DFT results

- NbNi2 (P6/mmm), at 12 GPa: DFT-HSE06 (remark: without LO-TO splitting) top optical phonon 307 cm-1
- Co2Ni2GeTi (P4mm, no. 99): DFT-PBEsol (remark: without LO-TO splitting) top optical phonon 292 cm-1
- CdPdAu6 (I4/mmm), at 4 GPa: DFT-HSE06 (remark: without LO-TO splitting) top optical phonon 164 cm-1
- ScCu2Sn3 (P6/mmm, no. 191): DFT-HSE06 (remark: without LO-TO splitting) top optical phonon 203 cm-1
- MgZn2S2Te (P3m1, no. 156): DFT-PBEsol (remark: without LO-TO splitting) top optical phonon 338 cm-1
- SnGeS4 (Cmmm, no. 65): DFT-HSE06 (remark: without LO-TO splitting) top optical phonon 395 cm-1
- MoPt (P4/mmm, no. 123): DFT-PBEsol (remark: without LO-TO splitting) top optical phonon 190 cm-1
- Cu2TlAlTe4 (I-42m): DFT-r2SCAN (remark: without LO-TO splitting) top optical phonon 327 cm-1
- half-Heusler TiIrAs: DFT-HSE06 (remark: without LO-TO splitting) top optical phonon 263 cm-1
- La4Ag3Zn (P4/mmm, no. 123), at 8 GPa: DFT-HSE06 (remark: without LO-TO splitting) top optical phonon 147 cm-1
- Mo2Cr3Fe (R-3m, no. 166), -1.5% [11-20] uniaxial strain: DFT-HSE06 (remark: without LO-TO splitting) top optical phonon 361 cm-1
- MgZn4Se2Te3 (R3m): DFT-HSE06 (remark: without LO-TO splitting) top optical phonon 279 cm-1
- Ru3As7P5 (P1, no. 1), +2% [010] uniaxial strain: DFT-r2SCAN (remark: without LO-TO splitting) top optical phonon 422 cm-1
- Ga4P2AsSb (P3m1, no. 156): DFT-r2SCAN (remark: without LO-TO splitting) top optical phonon 363 cm-1
- MgCdHg2S4 (Cm, no. 8): DFT-r2SCAN (remark: without LO-TO splitting) top optical phonon 333 cm-1
- lanthanum digermanide (LaGe2) (I4_1/amd, no. 141), using the LaSi2 cell parameters: DFT-r2SCAN (remark: without LO-TO splitting) top optical phonon 289 cm-1
- PH2F3 (Cmcm, no. 63): rVV10 (remark: without LO-TO splitting) top optical phonon 2566 cm-1
- alpha-Sn (Fd-3m): DFT-PBEsol (remark: without LO-TO splitting) top optical phonon 182 cm-1; vs expt.: Sn (diamond cubic (alpha-Sn), Fd-3m): highest zone-centre phonon 198 cm⁻¹ (film, 300 K, Raman spectroscopy)
- Nb3SeS8 (C2/m, no. 12): r2SCAN+D3(BJ) (remark: without LO-TO splitting) top optical phonon 375 cm-1
- Sc2ZnSiO6 (R3, no. 146): DFT-r2SCAN (remark: without LO-TO splitting) top optical phonon 720 cm-1
- ZrNbB4 (Immm, no. 71): DFT-PBEsol (remark: without LO-TO splitting) top optical phonon 805 cm-1
- Mo2CuAl (P4/mmm, no. 123): PET-OMat-S (machine-learned potential) (remark: without LO-TO splitting) top optical phonon 337 cm-1
- Ti2SSeTe2 (Pm), on the lattice of Hf2SSeTe2: r2SCAN+D3(BJ) (remark: without LO-TO splitting) top optical phonon 301 cm-1
- Ni2TaAl3 (Cmmm, no. 65), using the Ti2TaAl3 cell parameters: HISS (remark: without LO-TO splitting) top optical phonon 313 cm-1
- BaMn2P2 (P-3m1): PET-OMat-S (machine-learned potential) (remark: without LO-TO splitting) top optical phonon 389 cm-1
- CdHgZnS3 (Cm, no. 8): DFT-r2SCAN (remark: without LO-TO splitting) top optical phonon 311 cm-1
- La2InN (P63/mmc): PET-OMat-S (machine-learned potential) (remark: without LO-TO splitting) top optical phonon 288 cm-1
- AgAlF6 (R-3, no. 148): SevenNet-0 (machine-learned potential) (remark: without LO-TO splitting) top optical phonon 566 cm-1
- BaSr2Pb3S6 (C2/m): MACE-MPA-0+D3(BJ) (machine-learned potential) (remark: without LO-TO splitting) top optical phonon 233 cm-1
- CuSnF6 (P-1, no. 2), -4.5% uniaxial deformation along [010], cell otherwise fixed: CHGNet 0.3.0 (machine-learned potential) (remark: without LO-TO splitting) top optical phonon 538 cm-1
- Sc3NiCu2 (Cmmm), at 8 GPa: DFT-PBEsol (remark: without LO-TO splitting) top optical phonon 263 cm-1
- BiSbO4 (Cm): DFT-PBEsol (remark: without LO-TO splitting) top optical phonon 731 cm-1; vs expt.: BiSbO4 (C2/c): highest zone-centre phonon 783 cm⁻¹ (powder, Raman)